[WC] YSc2 (P-3m1), zirconium at the yttrium position (ZrY), 1 out of 9: electronic DOS in a window of about ±0.4 eV centered on the Fermi energy = 1.752 states/eV per atom
[HSE12] CoRu3Ag6Cu6 (Pm): calculated E_g = 0.00 eV
[HSE06] MnPt6Ni5 (P2/m) (remark: doubtful: it includes the strain energy of another functional's geometry): ΔH_f = -0.40 eV/atom
[HSE06] normal spinel magnesium aluminate, selenium at the oxygen position (SeO), dopant: Se, 12.5%: calculated widest gap in the density of states around E_F = 3.607 eV, calculated occupied-unoccupied gap = 3.607 eV
[HSE06] Y5Al3C4 (P4/mbm), phosphorus at the carbon position (PC) (next to 1 Al), 1 out of 16: ΔE_sub = -0.92 eV
[vdW-DF3-opt2] Zr8ZnO9 (R3), far pair: electronic DOS in a window of about ±0.4 eV centered on the Fermi energy = 0.372 states/eV per atom
[WC] AgCuSb (P4/nmm), (100) surface, 12.5 Å film: electronic DOS in a window of about ±0.2 eV centered on the Fermi energy = 0.350 states/eV per atom
[LDA] Sc8Ge3BiTe4 (R-3m), neutral scandium vacancy (VSc) (next to 1 Bi, 2 Ge and 3 Te), 32-atom simulation cell: electronic DOS in a window of about ±0.4 eV centered on the Fermi energy = 0.328 states/eV per atom
[HSE06] PbSnO3 (C2/m): calculated E_g (direct) = 3.197 eV [experimental value: PbSnO3 (Fd-3m): band gap = 2.8 eV (powder, UV-vis diffuse reflectance)]
[MS1] Cs4SrCaMg2Bi4 (I-42m) (remark: doubtful: it includes the strain energy of another functional's geometry): ΔH_f = -0.61 eV/atom
[r²SCAN] Cu3NiSe4 (P-43m): calculated E_g = 0.00 eV
[HSE06] copper(I) tetracyanoborate (P-43m), zinc at the carbon position (ZnC), 1 out of 16: calculated widest gap in the density of states around E_F = 2.714 eV, calculated occupied-unoccupied gap = 2.714 eV, net spin magnetization integrated over the cell = 2 Bohr magnetons, maximum local spin moment = 1.145 Bohr magnetons
[PET-MAD-S 1.6 (machine-learned potential)] SrPtSb (P-6m2): cell volume per atom = 26.9 Å^3/atom
[r²SCAN] Cu8Sn3 (C2/m): Cu–neighbour distance averaged over the 12 closest atoms = 2.731 Å
[PBEsol] Sr2Ag3GaAl4 (P-4m2): electronic DOS in a window of about ±0.4 eV centered on the Fermi energy = 0.461 states/eV per atom, modulus of rigidity (Hill average) = 26.07 GPa, E_VRH = 69.10 GPa, elastic tensor component C11 = 105.2 GPa, elastic tensor component C12 = 31.08 GPa, elastic tensor component C13 = 57.66 GPa
[r²SCAN] ordered Rb0.8K0.2I(001) surface (I4/mmm), 18.1-Å-thick slab: VBM depth below vacuum = 5.86 eV
[PBEsol] Pt5Cu(110) surface (P4/mmm), 7.8-Å-thick slab: vacuum work function = 5.64 eV
[HISS] CdSnZnO3 (P21/m), (010) surface, 4.4 Å film: calculated E_g = 3.06 eV
[HSEsol] MoPtPd, (110) thin film, thickness t ≈ 11 Å (ordered-cell indices), Ag substitution at the outermost Pd sites: calculated E_g = 0.00 eV
[MACE-MPA-0+D3(BJ) (machine-learned potential)] Sr3ZnTaNbO9 (P3m1) (remark: doubtful: the cell and its end members may not have kept one structure): mixing energy relative to Sr3ZnTa2O9 and Sr3ZnNb2O9 in the P-3m1 structure = -1.983 meV per atom
[r²SCAN] AlB3As4(11-20) surface (R3m), 5.2-Å-thick slab: mean nearest-neighbor separation = 2.094 Å, height difference between the highest and lowest nuclei in the film = 4.530 Å, minimum nearest-neighbour distance = 2.028 Å
[PET-OMat-S (machine-learned potential)] FePdNi3 (P-1): K_0 = 176 GPa
[r²SCAN] VCo7 (P-6m2) (remark: doubtful): electronic DOS in a window of about ±0.4 eV centered on the Fermi energy = 0.826 states/eV per atom, spin polarization near E_F = -62.22 %, maximum local spin moment = 1.899 Bohr magnetons
[r2SCAN+SOC] Zr2TaSnSe8, neutral selenium vacancy (VSe) (site 4 of 8) in a sheet, vs. pure elements, 36 atoms/cell (remark: doubtful: it includes the strain energy of another functional's geometry): defect formation energy = 2.25 eV